DFT results

1. HfZr3Sb2As2 (P3m1): r2SCAN+SOC formation energy per atom -1.09 eV per atom
2. ordered Ga0.5Al0.5As (P-4m2), [100]–[001] shear strain: +5.4%: DFT (PBEsol) computed direct band gap 0.801 eV
3. FeCu3C6N6 (P-31m), biaxially strained by -0.5% in the (11-20) plane: DFT (PBEsol) electronic DOS in a window of about ±0.4 eV centered on the Fermi energy 0.488 states/eV per atom, spin polarization ratio near the Fermi energy -33.96 %, largest local magnetic moment (spin contribution) 0.510 μB
4. ZnInGaSe3Te (P1), [100] axis strained by +2.4%, remaining dimensions unchanged: DFT (PBEsol) directionally averaged hole effective mass (harmonic mean) 0.242 m0, E_strained − E_unstrained 2.258 meV/atom, uniaxial stress σ (positive in tension) 1.189 GPa
5. As2Se5 (C2/m): rev-vdW-DF2 mean distance between the Se site and its first-shell neighbors 2.589 angstrom
6. hexagonal Mn5Ge3, biaxially strained by +1.2% in the (0001) plane: DFT (PBEsol) net magnetic moment μ 1.57 μ_B/atom; vs measured: unstrained Mn5Ge3 (Mn5Si3 type, P63/mcm): saturation moment per atom 1.56 μB
7. PbN3I (P21/m): DFT (PBEsol) atomic volume 19.8 A^3/atom
8. C20H16Br2 (P-1): HSE06+D3 a 4.419 angstrom, lattice parameter b 7.518 angstrom, lattice constant c 12.51 angstrom, density 1.707 g/cm3, avg. NN distance rNN 1.180 angstrom, shortest H nearest-neighbour distance 1.082 angstrom
9. InGa2Al3As6 (P3m1), -0.8% uniaxial strain along [11-20]: HSE06 hybrid DFT (remark: doubtful: the cell may not be fully relaxed) shortest As nearest-neighbour distance 2.449 angstrom
10. CrZr2NbN4 (I-4m2), (110)-layered antiferromagnetic order: HSE06 hybrid DFT largest local magnetic moment (spin contribution) 2.989 μB
11. C8H10N14O4 (P-1), +2% biaxial strain in the (001) plane: PBEsol0 computed direct band gap 4.157 eV
12. Ti2VRuN4 (P-6m2), cell parameters taken from Ti2ZrRuN4: MS-PBEl computed band gap Eg 0.00 eV
13. GeO2 (P21/c), cell parameters taken from TiO2: evGW@r2SCAN computed direct band gap 3.953 eV; vs measured: unstrained GeO2 (rutile, P42/mnm): band gap 4.68 eV (10 K, optical absorption)
14. Ti3Ru (P4/mmm): vdW-DF (remark: doubtful: it includes the strain energy of another functional's geometry) E − E(Immm) 42.59 meV/atom
15. PbCuSbTe3 (P21/m): DFT (PBEsol) (remark: doubtful: the gap is so narrow that the bands may be crossed or inverted) computed band gap Eg 0.02 eV
16. Ba2SBr2 (R-3m): r2SCAN+rVV10 directionally averaged hole effective mass (harmonic mean) 1.219 m0, isotropic shear modulus μ (Hill approximation) 9.05 GPa, VRH Young's modulus 23.45 GPa, elastic constant C11 43.40 GPa, elastic constant C12 14.79 GPa